1. TiIn [P4/mmm], (110) slab: PBEsol surface energy 1.40 J/m2
2. CrGa2 [P4/mmm]: r2SCAN net moment 0.00 μB/atom
3. ZrSeF2 [Pnma]: r2SCAN+rVV10 net moment 0.00 μB/atom
4. ScNi4Si3 [Pmmn]: r2SCAN volume 12.3 Å³/atom
5. SrIrGa [P4/nmm]: r2SCAN density 8.12 g/cm³, energy above competing phases -8 meV/atom, cohesive energy 4.53 eV/atom, states at Fermi level 0.12 per eV per atom
6. MnFe2Ge2 [Pmma]: r2SCAN bulk modulus 111 GPa
7. BiGaO3 [P31], (10-11) slab: r2SCAN surface energy 1.14 J/m2
8. LaPd5 [P6/mmm]: r2SCAN volume 18.4 Å³/atom; vs observed: volume = 17.97 Å³/atom (diffraction)
9. GaO [Pbca], spin-paired calculation: r2SCAN+U energy of formation -1.84 eV/atom
10. BaLa2Re4O12 [Amm2]: HSE06 net moment 0.00 μB/atom
11. Ca7LaCo8N8 [P-4m2]: r2SCAN largest atomic moment 1.41 μB, lead of parallel spins over the best other order -187 meV per magnetic atom
12. In3AsS6 [Cm]: r2SCAN+rVV10 energy of formation -0.59 eV/atom
13. Hg3(BH4)2Te2 [P1]: r2SCAN+rVV10 theoretical band gap 2.56 eV
14. La2NiSnS6 [Pmc21]: r2SCAN+rVV10 largest atomic moment 0.97 μB, magnetisation 0.00 T, size of the spin polarisation at Fermi level 0.00 %
15. tetragonal MgMn2O4: r2SCAN+U density 4.30 g/cm³, energy above competing phases -5 meV/atom
16. HgReO3 [P4mm]: r2SCAN+rVV10 volume 15.4 Å³/atom
17. Ti4Co3Pd9 [P-3m1], double counting: fixed, bands: pbesol, kelvin: 600: PBEsol+DMFT at 600 K with a fixed double counting, paramagnetic paramagnet's gap by DMFT 0.0 eV, mass enhancement by DMFT 1.88, electronic heat capacity coefficient γ by DMFT, per formula unit 72.3 mJ/(mol K²), paramagnet's largest lasting local moment along one axis by DMFT 0.70 μB, largest instantaneous local moment along one axis by DMFT 1.62 μB
18. Ti5SiSb2 [Pnma]: r2SCAN net moment 0.00 μB/atom
19. La4Nb6O19 [I23]: r2SCAN (remark: the magnetic order is undecided) net moment 0.07 μB/atom
20. AlAsS3 [C2/m]: r2SCAN+rVV10 energy of formation -0.67 eV/atom
21. Y2MnCoSn2 [P21/m]: r2SCAN shear modulus 46 GPa, Young's modulus 114 GPa
22. C2SO4F4 [P21/c], (110) surface: r2SCAN+rVV10 surface energy 0.11 J/m2
23. Sc3Sn4B [C2]: r2SCAN theoretical band gap 0.00 eV
24. Ga4Si [P2/c]: r2SCAN energy of formation 0.02 eV/atom
25. Pb4Fe3ScO4(BO3)4 [P21/c]: r2SCAN+U+rVV10 bulk modulus 79 GPa
26. CdZnGe2As2P2 [C2]: HSE06 theoretical band gap 1.37 eV
27. LiV2O4 [Imma]: r2SCAN+U energy of formation -2.49 eV/atom
28. AuAl [Pnma]: r2SCAN volume 17.3 Å³/atom
29. NaAgF2 [R-3m]: HSE06 theoretical band gap 3.39 eV
30. Ba2SrFeN3 [P21/m]: r2SCAN largest atomic moment 1.70 μB, magnetisation 0.00 T, lead of parallel spins over the best other order -48 meV per magnetic atom
31. Nb2Mo2Mn8InAlSn2 [P4/mmm], (100) slab: r2SCAN+rVV10 surface energy 1.81 J/m2
32. Chevrel phase InMo6Se8 [R-3]: r2SCAN shear modulus 16 GPa, Young's modulus 42 GPa